Calculated properties

According to HSEsol, scheelite-type scandium orthovanadate has a calculated minimum direct band gap of 3.873 eV. As measured, ScVO4 (I41/amd) has an optical gap of 3.49 eV (77 K, lowest band of the luminescence excitation spectrum).

At the r2SCAN meta-GGA level, Sr2TlKBr6 [#146] shows a calculated minimum direct band gap of 4.624 eV.

At the LDA (VWN) level, Cd2MgS3 [#164] ((0001) plane strained biaxially by +3%) shows a calculated minimum direct band gap of 1.246 eV.

At the CAM-B3LYP level, MgCa2O3 [#71] (P = 3 GPa) shows a calculated minimum direct band gap of 9.316 eV.